Computed values

GdTl$_{3}$ (Pm$\bar{3}$m); PET-OMat-S (machine-learned potential); E$_{form}$: -0.29 eV per atom; vs lab value: formation enthalpy = -0.3818 eV/atom (AuCu3 type, 298 K, DTA)
Cd$_{4}$Mn$_{2}$Se$_{3}$Te$_{3}$ (Pm), (001) in-plane biaxial strain of -3.6%, no out-of-plane cell relaxation; HSE; magnetic moment per atom: 0.83 μ_B/atom
MnP-type PdSi (Pnma), (010) in-plane biaxial strain of +4.5%; PET-OMat-S (machine-learned potential); atomic volume: 15.2 Å³/atom; vs lab value: unstrained PdSi (Pnma): volume = 14.65 Å³/atom (diffraction)
wurtzite ZnS (P6$_{3}$mc), (10$\bar{1}$0) in-plane biaxial strain of -0.75%; Stillinger-Weber (force field); atomic volume: 19.6 Å³/atom; vs lab value: unstrained ZnS (P63mc): volume = 19.81 Å³/atom (diffraction)
WTaSb$_{2}$ (P$\bar{6}$m2); MACE-MPA-0 (machine-learned potential); E$_{form}$: 0.42 eV per atom
InSe (P6$_{3}$/mmc); PET-OMat-S (machine-learned potential); atomic volume: 26.6 Å³/atom
Na2SrTa2Te7 (I4/mmm); GGA-PBE; E$_{form}$: -0.43 eV per atom
AgInBi (Imm2), [010] axis strained uniaxially by +2%; r²SCAN; average DOS within approximately ±0.2 eV of the Fermi level: 0.394 states/eV per atom; mean Fermi speed: 10.30 10⁵ m/s; uniaxial stress (tension positive): 0.646 GPa